Computed values

[LAK] La3YSe6 in P3m1: calculated Eg (direct) = 2.348 eV
[mBEEF] Cs4RbCuO2S in P4/mmm: average volume per atom = 35.7 Å3/atom
[optB86b-vdW] Cu2Sc2SO3 in Cm (remark: doubtful: it includes the strain energy of another functional's geometry): ΔHf = -2.21 eV/atom
[r²SCAN] Ge2N2O in Cmc21, +1% uniaxial strain along [010]: static dielectric constant κ = 7.1
[GGA-PBEsol] MgSi2 in R-3m: ΔHf = 0.00 eV/atom
[GGA-PBEsol] Y2HfN in Immm, lattice parameters set to Sc2HfN values: minimum optical phonon frequency ω_min at the Γ point (imaginary modes negative) = 131.3 cm⁻¹
[GGA-PBEsol] zinc-blende CdTe in F-43m: average volume per atom = 34.2 Å3/atom; vs experiment: volume = 34.01 Å³/atom (diffraction)
[DD-RSH-CAM+SOC] CaPb3Se4 in Cmmm: calculated Eg (direct) = 0.335 eV
[optB88-vdW] Sb4SSe5 in C2/m: electronic DOS in a window of about ±0.2 eV centered on the Fermi energy = 0.123 states/eV per atom
[GGA-PBEsol] MgAlIn2 in I-4m2, under biaxial strain of -1.5% in the (001) plane: average volume per atom = 21.5 Å3/atom
[GGA-PBEsol] MoTi2SiC4 in P3m1 (remark: without LO-TO splitting): highest optical phonon frequency at Γ = 778 cm⁻¹
[HSE03] ScTi2Nb3Mo3Ga3 in Cmm2: calculated bandgap energy = 0.00 eV
[B3LYP] Ge4S2SeTe in Cm, under an applied pressure of 2 GPa: calculated bandgap energy = 0.85 eV
[MACE-MPA-0 (machine-learned potential)] Mg3Pd2In in P4/mmm: average volume per atom = 18.4 Å3/atom
[GGA-PBEsol] YTi5Al4 in P4/mmm: average volume per atom = 17.0 Å3/atom
[r²SCAN+D3(BJ)] ZrSe2 in R-3m (remark: without LO-TO splitting): highest optical phonon frequency at Γ = 265 cm⁻¹
[DFT-LDA] InAlCl6 in C2: conduction-band effective mass = 0.72 m_0
[r²SCAN+D3(BJ)] YSc3O8 in Cm: average volume per atom = 11.0 Å3/atom
[HSE] Co2Pt8ZnCd in I4/mmm, under an applied pressure of 10 GPa: calculated bandgap energy = 0.00 eV
[optPBE-vdW] TiRhPdAg in Pmmm: average volume per atom = 15.5 Å3/atom
[PET-OMat-S (machine-learned potential)] FeGaSi in F-43m: longitudinal sound speed in the polycrystalline material = 5.430 km s⁻¹, S-wave velocity of the polycrystalline material = 2.481 km s⁻¹, elastic Debye temperature θD = 344.0 K
[r²SCAN+rVV10] orthorhombic CuGeO3 in Pmma, under biaxial strain of -0.5% in the (001) plane (remark: not the ground state): largest local magnetic moment (spin contribution) = 0.687 Bohr magnetons
[r²SCAN] PdCu in R-3m: D_calc = 10.56 g/cm³, mean nearest-neighbour (NN) spacing = 2.627 angstrom, a-axis length = 2.703 angstrom, cell length c = 12.68 angstrom, average distance from the Cu site to its 12 nearest neighbors = 2.665 angstrom
[optB88-vdW] Rb2LiSb in F-43m: ΔHf = -0.43 eV/atom